Simulation summary

Sc5Ni2Ga5 (C2/m) was studied in r2SCAN, where its mean atomic volume equals 17.3 Å³/atom.

ZnCo7B16O32 (C2) was studied in r2SCAN+U, where its heat of formation equals -2.28 eV per atom.

In the lab, Cu12As4S13 (I-43m) shows a density of 4.642 g/cm³ (tetrahedrite, 298 K, X-ray diffraction). Within r2SCAN+rVV10, Cu12As4S13 tennantite is found to have a density of 4.78 g/cm3, a cohesive energy per atom of 3.80 eV per atom and a DOS(EF) of 0.594 per eV per atom.

CrOBr (Pmmn) was studied in r2SCAN+rVV10, where its heat of formation equals -1.80 eV per atom.

Within r2SCAN, GaAlP2 (P-4m2) is found to have a modulus of rigidity (G) of 54 GPa and a modulus of elasticity in tension of 136 GPa.

Within HSE06, Ga(NO2)(NO3)4 (C2) is found to have a calculated band gap Eg of 3.72 eV.

Within r2SCAN, the (021) surface of Pd3P (Pnma) is found to have a surface energy σ of 1.32 J/m^2.

Ba2SnTe3 (C2/c) was studied in r2SCAN+rVV10, where its degree of elongation of the equilibrium particle shape equals 1.05, its Wulff shape flatness equals 1.11, its largest {hkl} Wulff area fraction equals 37 %, its average surface energy of the equilibrium crystal shape equals 0.35 J/m^2, its energy of formation for a particle 5 nanometres in size equals -1.333 eV per atom and its Wulff crystal sphericity equals 0.866.

Within r2SCAN, Cu13Ge2 (C2/m) is found to have a magnetization M of 0.00 μ_B/atom.

GdBiS3 (R3c) was studied in r2SCAN+rVV10, where its heat of formation equals -1.37 eV per atom.

Experiment gives Li4WO5 (P-1) an optical gap of 4.12 eV (powder, absorption onset in UV-Vis diffuse reflectance). Within HSE06, Li4WO5 (I4) is found to have a calculated band gap Eg of 4.96 eV.

Within r2SCAN, Mg2Rh3Zn (Cmmm) is found to have a heat of formation of -0.46 eV per atom.

Within r2SCAN, the (223) surface of HfNb6Mo2 (C2/m) is found to have a work function Φ of 3.78 eV.

Within r2SCAN, a neutral N vacancy in LaThN2 (R-3m) (N-rich) is found to have a defect formation enthalpy ΔHf of 4.08 eV.

Na3Ca3AlP4 (P63mc) was studied in r2SCAN, where its modulus of rigidity (G) equals 26 GPa and its modulus of elasticity in tension equals 66 GPa.

MgSeO3 (Pnma) was studied in the study of doping limits (r2SCAN, against HSE06's band edges), where its EC − EF at the n-type doping limit equals 2.44 eV and its Fermi-level limit for hole doping, measured upward from the top of the valence band equals 0.57 eV.

Within r2SCAN, a (001)-oriented MgNi2P surface (Pnma) (non-spin-polarized) is found to have a surface energy σ of 1.40 J/m^2.

Within r2SCAN, Y2O2Se (P-3m1) is found to have a magnetization M of 0.00 μ_B/atom.

SrAg8In4 (I4/mmm) was studied in r2SCAN, where its modulus of rigidity (G) equals 14 GPa and its modulus of elasticity in tension equals 39 GPa.

In the lab, AgGaTe2 (I-42d) shows a formation enthalpy of -119.6 kJ/mol (298 K, EMF). chalcopyrite AgGaTe2 was studied in HSE06+D3, where its heat of formation equals -0.31 eV per atom.

Within r2SCAN, Mn8Ni9Al18Sb (C2/m) is found to have a mean atomic volume of 13.2 Å³/atom.

AuInO2 (R-3m) was studied in r2SCAN, where its density equals 9.67 g/cm3, its energy relative to competing phases equals 22 meV/atom and its cohesive energy per atom equals 4.02 eV per atom.

The (102) surface of α-Cs2MoO4 (Pnma) was studied in r2SCAN+rVV10, where its surface energy σ equals 0.32 J/m^2.

Within r2SCAN+rVV10, Bi24VSb7Te48 (P1) is found to have a modulus of rigidity (G) of 7 GPa and a modulus of elasticity in tension of 20 GPa.

Na3GeTe3 (P21/c) was studied in r2SCAN+rVV10, where its modulus of rigidity (G) equals 10 GPa and its modulus of elasticity in tension equals 26 GPa.

Within r2SCAN, a (131)-oriented LaCoGe2 surface (Cmcm) (remark: on (131), with the saddle 0.10 eV below the gas) is found to have a NH3 dissociation barrier starting from the gas-phase molecule at the r2SCAN level of 0.00 eV.

a (210)-oriented half-Heusler NbCoSb surface was studied in r2SCAN+rVV10, where its work function Φ equals 4.19 eV.

Within r2SCAN+rVV10, double perovskite Ba2ScTaO6 is found to have a density of 7.16 g/cm3, an energy relative to competing phases of -108 meV/atom and a cohesive energy per atom of 6.98 eV per atom.

The (111) surface of LaNbN2 (Pnma) was studied in r2SCAN, where its work function Φ equals 2.93 eV.

Hf4BN3 (Pm-3m) was studied in r2SCAN+rVV10, where its modulus of rigidity (G) equals 182 GPa and its modulus of elasticity in tension equals 441 GPa.

CoSn2 (I4/mcm) was studied in PBEsol, where its heat of formation equals -0.12 eV per atom.

KNaTiO3 (C2/c) was studied in r2SCAN+rVV10, where its bulk modulus B equals 71 GPa.